* SrHfMoO<sub>6</sub> (F-43m): PET-MAD-S 1.6 (machine-learned potential) compression modulus 188 GPa
* PtPdGeSi (Cc): PET-OMAD-S (machine-learned potential) compression modulus 159 GPa
* Co<sub>3</sub>Fe (Pm-3m): DFT (PBE) compression modulus 203 GPa
* Ti<sub>4</sub>WC<sub>2</sub>N<sub>3</sub> (R3m): PET-MAD-S 1.6 (machine-learned potential) compression modulus 260 GPa
* TaSi3Ge4 (P-43m): DFT (PBE) compression modulus 70 GPa
* TiSiC2 (R3m): PET-OMat-S (machine-learned potential) compression modulus 172 GPa
* CoPtSi<sub>4</sub> (R-3m): PET-OMat-S (machine-learned potential) compression modulus 152 GPa
* molybdenum monophosphide (P6<sub>3</sub>/mmc): DFT (PBEsol) compression modulus 169 GPa [measured: MoP (WC-type hexagonal, P-6m2): bulk modulus = 213 GPa (powder, 300 K, high-pressure synchrotron XRD)]
* ordered Si<sub>0.5</sub>Ge<sub>0.5</sub> (P6<sub>3</sub>/mmc): GFN1-xTB (tight binding) compression modulus 105 GPa
* CoPt<sub>4</sub>Ni<sub>3</sub> (P4mm): PET-OMat-S (machine-learned potential) compression modulus 203 GPa
* ScInAl<sub>2</sub>O<sub>6</sub> (R3): SevenNet-0 (machine-learned potential) compression modulus 171 GPa
* chromium(III) tantalate (Pmn2<sub>1</sub>): PET-OMat-S (machine-learned potential) compression modulus 93 GPa [measured: CrTaO4 (alloy, P42/mnm): bulk modulus = 181 GPa]